According to PBE+U, perovskite CrHoO3 has a lattice parameter a of 5.591 angstrom, a b of 7.631 angstrom and a c of 5.283 angstrom. As measured, it has a = 5.246, c = 7.541 Å (orthorhombic distorted perovskite, 300 K, Pbnm setting, powder XRD, on the paper's own axes).
According to PBE, Co3Rh [Pmm2] (+1.5% uniaxial strain along [001]) has a lattice parameter a of 2.585 angstrom, a b of 4.106 angstrom, a c of 4.495 angstrom, a crystallographic density D_x of 9.734 g/cm3, a mean nearest-neighbour (NN) spacing of 2.523 angstrom and a minimum first-shell coordination distance d_min of Co of 2.513 angstrom.
At the PBE+D3(BJ) level, SnZrSe4 [P-3m1] shows a lattice parameter a of 3.788 angstrom, a c of 12.08 angstrom, a crystallographic density D_x of 5.817 g/cm3 and a mean nearest-neighbour (NN) spacing of 2.706 angstrom.
At the PBEsol level, ordered W0.5Mo0.5N [Pmm2] shows a lattice parameter a of 2.846 angstrom, a b of 2.852 angstrom, a c of 4.939 angstrom, a crystallographic density D_x of 12.75 g/cm3 and a mean nearest-neighbour (NN) spacing of 2.162 angstrom.
According to PBE+U, BiCoMg2O6 [Cmcm] has a lattice parameter a of 8.056 angstrom, a b of 11.75 angstrom and a c of 5.583 angstrom.
At the PBEsol level, GaAlN2 [R-3m] (+1% biaxial strain in the (0001) plane) shows a lattice parameter a of 2.955 angstrom, a c of 14.29 angstrom, a crystallographic density D_x of 5.749 g/cm3, a mean nearest-neighbour (NN) spacing of 2.067 angstrom, a minimum first-shell coordination distance d_min of N of 2.053 angstrom and a maximum distance from N to its first-shell neighbors of 2.109 angstrom.
According to LDA, AlPbLiAs2 [Pmmm] has a lattice parameter a of 3.697 angstrom, a c of 7.126 angstrom, a crystallographic density D_x of 5.347 g/cm3 and a mean nearest-neighbour (NN) spacing of 2.609 angstrom.
At the PBE level, CoRuMoTi3 [P4mm] shows a lattice parameter a of 3.078 angstrom, a c of 9.227 angstrom, a crystallographic density D_x of 7.590 g/cm3, a mean nearest-neighbour (NN) spacing of 2.650 angstrom, a minimum first-shell coordination distance d_min of Mo of 2.682 angstrom and a maximum distance from Mo to its first-shell neighbors of 2.707 angstrom.
According to PBEsol, GeSi7 [R3m] has a lattice parameter a of 3.863 angstrom, a c of 37.81 angstrom, a crystallographic density D_x of 2.745 g/cm3, a mean nearest-neighbour (NN) spacing of 2.356 angstrom, a minimum first-shell coordination distance d_min of Si of 2.348 angstrom and a maximum distance from Si to its first-shell neighbors of 2.400 angstrom.
At the PBE level, a sheet of ZrSnS2Se2 shows a lattice parameter a of 3.731 angstrom, a b of 6.640 angstrom, a mean nearest-neighbour (NN) spacing of 2.601 angstrom, a vertical height h between the lowest and highest atoms of 3.207 angstrom, a minimum first-shell coordination distance d_min of S of 2.509 angstrom and a maximum distance from S to its first-shell neighbors of 2.833 angstrom.
According to PBEsol, ordered PbS0.5Se0.25Te0.25 [Cmmm] has a lattice parameter a of 8.629 angstrom, a b of 12.21 angstrom, a c of 4.311 angstrom, a crystallographic density D_x of 8.040 g/cm3, a mean nearest-neighbour (NN) spacing of 3.018 angstrom and a minimum first-shell coordination distance d_min of Se of 2.983 angstrom.
According to r2SCAN, C14 Cr2Hf has a lattice parameter a of 5.019 angstrom, a c of 8.057 angstrom, a crystallographic density D_x of 10.68 g/cm3 and a mean nearest-neighbour (NN) spacing of 2.618 angstrom. Experiment gives Cr2Hf (P63/mmc) a = 5.067, c = 8.237 Å (C14) and a density of 10.2 g/cm³ (C14).
According to PBEsol, ordered Ga0.5Al0.5As0.5Sb0.5 [R3m] has a lattice parameter a of 4.189 angstrom, a c of 20.52 angstrom, a crystallographic density D_x of 4.688 g/cm3, a mean nearest-neighbour (NN) spacing of 2.516 angstrom, a minimum first-shell coordination distance d_min of Sb of 2.611 angstrom and a maximum distance from Sb to its first-shell neighbors of 2.644 angstrom.
According to r2SCAN+D3(BJ), ordered W0.5Mo0.5S0.25Se1.75 [Pm] (+4.5% biaxial strain in the (001) plane) has a lattice parameter a of 5.941 angstrom, a b of 3.431 angstrom, a c of 12.74 angstrom, a crystallographic density D_x of 7.316 g/cm3, a mean nearest-neighbour (NN) spacing of 2.530 angstrom and a minimum first-shell coordination distance d_min of S of 2.440 angstrom.
According to PBEsol, Cd3PSb [Pmm2] (+0.5% biaxial strain in the (001) plane) has a lattice parameter a of 4.315 angstrom, a b of 4.570 angstrom, a c of 6.674 angstrom, a crystallographic density D_x of 6.183 g/cm3, a mean nearest-neighbour (NN) spacing of 2.713 angstrom and a minimum first-shell coordination distance d_min of Cd of 2.649 angstrom.
According to PBEsol, MnTaB4 [R3m] has a lattice parameter a of 2.995 angstrom, a c of 20.07 angstrom, a crystallographic density D_x of 8.915 g/cm3, a mean nearest-neighbour (NN) spacing of 1.905 angstrom, a minimum first-shell coordination distance d_min of B of 1.729 angstrom and a maximum distance from B to its first-shell neighbors of 2.035 angstrom.